UNCl (P4/nmm): theory against experiment

Lattice constant c
- calculated, rVV10: 7.16 Å
- calculated, GGA-PBEsol: 6.97 Å
- expt.: 6.811 Å (PbFCl type)

Volume
- calculated, MACE-MPA-0 (machine-learned potential): 17.64 Å³/atom
- calculated, HSE06+D3(BJ): 17.35 Å³/atom
- calculated, rVV10: 18.28 Å³/atom
- calculated, vdW-DF2: 19.73 Å³/atom
- calculated, GGA-PBE: 20.71 Å³/atom
- calculated, r²SCAN: 18.15 Å³/atom
- calculated, GGA-PBEsol: 16.87 Å³/atom
- expt.: 17.97 Å³/atom (diffraction)

Lattice constant a
- calculated, GGA-PBEsol: 3.815 Å
- calculated, rVV10: 3.914 Å
- expt.: 3.979 Å